Simulation summary

| compound | space group | system | method | result | experimental value |
|---|---|---|---|---|---|
| CaFAt | P4/nmm | - | HSE06+D3 | a-axis lattice constant 4.046 Å; cell parameter along the c axis 9.563 Å; theoretical density 5.709 g/cm³; average nearest-neighbor distance 2.706 Å; average spacing between adjacent layers 9.563 Å | - |
| CaBSi | P-6m2 | carbon on the boron site (CB), x_C = 12.5% | DFT (r2SCAN) | a-axis lattice constant 3.521 Å; cell parameter along the c axis 4.373 Å; average distance from the dopant site to its 3 nearest neighbors 2.005 Å; relative variation of the volume per atom -1.407 % | - |
| rock-salt indium monoselenide | - | - | DFT (r2SCAN) | a-axis lattice constant 5.861 Å | - |
| ordered MgZr0.5Ti0.5N2 | P2/m | carbon on the nitrogen site (CN) (next to 3 Mg, 1 Ti and 2 Zr), 1 in every 16 substituted | DFT (r2SCAN) | a-axis lattice constant 5.385 Å; lattice constant b 3.130 Å; cell parameter along the c axis 5.412 Å; average distance from the dopant site to its 6 nearest neighbors 2.219 Å; relative variation of the volume per atom 0.968 % | - |
| NiCo3 | P-6m2 | iron on the cobalt site (FeCo) (next to 9 Co and 3 Ni), x_Fe = 8.33% | DFT (PBEsol) | a-axis lattice constant 2.452 Å; cell parameter along the c axis 7.966 Å; average distance from the dopant site to its 12 nearest neighbors 2.454 Å; relative variation of the volume per atom 0.145 % | - |
| Al3Cu2La | P6/mmm | palladium on the copper site (PdCu), 1 in every 18 substituted | DFT (r2SCAN) | a-axis lattice constant 5.458 Å; cell parameter along the c axis 4.109 Å; average distance from the dopant site to its 6 nearest neighbors 2.607 Å; relative variation of the volume per atom 0.320 % | - |
| ordered In0.4Ga0.6P0.8Sb0.2 | Cm | carbon on the phosphorus site (CP) (site 4 of 4), 1 in every 12 substituted | DFT (r2SCAN) | a-axis lattice constant 6.947 Å; lattice constant b 4.013 Å; cell parameter along the c axis 16.90 Å; average distance from the dopant site to its 4 nearest neighbors 2.120 Å; relative variation of the volume per atom -3.317 % | - |
| CdAg2SiS2Se2 | C2 | - | DFT (r2SCAN) | a-axis lattice constant 13.06 Å; lattice constant b 5.676 Å; cell parameter along the c axis 5.686 Å | - |
| GaLi3Cs2O4 | Ibam | - | DFT (r2SCAN) | a-axis lattice constant 5.020 Å; lattice constant b 9.985 Å; cell parameter along the c axis 11.86 Å | - |
| Zn2Au3Ti | P4/mmm | copper on the zinc site (CuZn), 1 in every 8 substituted | DFT (r2SCAN) | a-axis lattice constant 3.075 Å; cell parameter along the c axis 10.14 Å; average distance from the dopant site to its 14 nearest neighbors 2.903 Å; relative variation of the volume per atom -0.654 % | - |
| NaC2O2 | P21/c | - | DFT (r2SCAN) | a-axis lattice constant 3.473 Å; lattice constant b 6.792 Å; cell parameter along the c axis 10.27 Å | a = 3.493, b = 6.815, c = 10.352 Å (295 K, X-ray powder diffraction, on the paper's own axes) |
| B2 nickel monoaluminide | Pm-3m | zinc on the aluminum site (ZnAl), x_Zn = 6.25% | DFT (r2SCAN) | a-axis lattice constant 2.861 Å; average distance from the dopant site to its 8 nearest neighbors 2.499 Å; relative variation of the volume per atom 0.016 % | - |
| orthorhombic zinc germanium nitride | Pna21 | - | hybrid DFT (HSE06) | a-axis lattice constant 5.452 Å; lattice constant b 6.437 Å; cell parameter along the c axis 5.187 Å; theoretical density 6.057 g/cm³; average nearest-neighbor distance 1.896 Å; mean nearest-neighbour (NN) distance of zinc for a coordination number of 4 2.050 Å | a = 5.467, b = 6.446, c = 5.191 Å (powder XRD, on the paper's own axes) |
| AlIn2PAs2 | P3m1 | silicon on the arsenic site (SiAs) (site 3 of 4), 1 in every 16 substituted | DFT (r2SCAN) | a-axis lattice constant 4.155 Å; cell parameter along the c axis 20.55 Å; average distance from the dopant site to its 4 nearest neighbors 2.522 Å; relative variation of the volume per atom -0.107 % | - |
| MoTa3AsP3 | Amm2 | - | DFT (r2SCAN) | a-axis lattice constant 3.297 Å; lattice constant b 6.669 Å; cell parameter along the c axis 11.53 Å | - |
| VZnSc2O6 | P1 | fluorine on the oxygen site (F(O)) (site 3 of 6), 1 in every 18 substituted | hybrid DFT (HSE06) | a-axis lattice constant 5.173 Å; lattice constant b 5.212 Å; cell parameter along the c axis 5.579 Å; average distance from the dopant site to its 4 nearest neighbors 2.232 Å; relative variation of the volume per atom 1.035 % | - |
| TiSnS2Se2 | Imm2 | - | DFT (r2SCAN) | a-axis lattice constant 7.154 Å; lattice constant b 7.537 Å; cell parameter along the c axis 10.56 Å; theoretical density 4.534 g/cm³; average nearest-neighbor distance 2.518 Å; minimum nearest-neighbour distance 2.414 Å | - |
| Mo2WTaSe8 | Cm | - | r2SCAN+rVV10 | a-axis lattice constant 26.60 Å; lattice constant b 3.345 Å; cell parameter along the c axis 5.797 Å | - |
| Ni3Pt4Co2 | C2/m | - | DFT (r2SCAN) | a-axis lattice constant 13.63 Å; lattice constant b 2.677 Å; cell parameter along the c axis 7.159 Å; theoretical density 15.19 g/cm³; average nearest-neighbor distance 2.522 Å; β (conventional cell) 115.9 ° | - |
| Sn4Pt4Ba3 | I-42m | calcium on the barium site (CaBa), 1 in every 9 substituted | DFT (r2SCAN) | a-axis lattice constant 8.506 Å; cell parameter along the c axis 8.257 Å; average distance from the dopant site to its 8 nearest neighbors 3.300 Å; relative variation of the volume per atom -1.115 % | - |
| ordered Si0.5Ge0.4Sn0.1 | Cm | carbon on the tin site (CSn), 1 in every 5 substituted | DFT (r2SCAN) | a-axis lattice constant 13.07 Å; lattice constant b 3.942 Å; cell parameter along the c axis 9.659 Å; average distance from the dopant site to its 4 nearest neighbors 2.092 Å; relative variation of the volume per atom -3.134 % | - |
| CuScGe | P-62m | indium on the germanium site (InGe) (next to 6 Cu and 3 Sc), x_In = 16.7% | DFT (r2SCAN) | a-axis lattice constant 6.539 Å; cell parameter along the c axis 4.019 Å; average distance from the dopant site to its 9 nearest neighbors 2.748 Å; relative variation of the volume per atom 2.702 % | - |
| CdI2-type titanium ditelluride | - | - | r2SCAN+rVV10 | a-axis lattice constant 3.785 Å; cell parameter along the c axis 6.591 Å | a = 3.79, c = 6.45 Å (CdI2 type) |
| Heusler InCu2Ho | - | manganese on the copper site (MnCu), 1 in every 16 substituted | DFT (PBEsol) | a-axis lattice constant 6.543 Å; average distance from the dopant site to its 8 nearest neighbors 2.867 Å; relative variation of the volume per atom 0.336 % | - |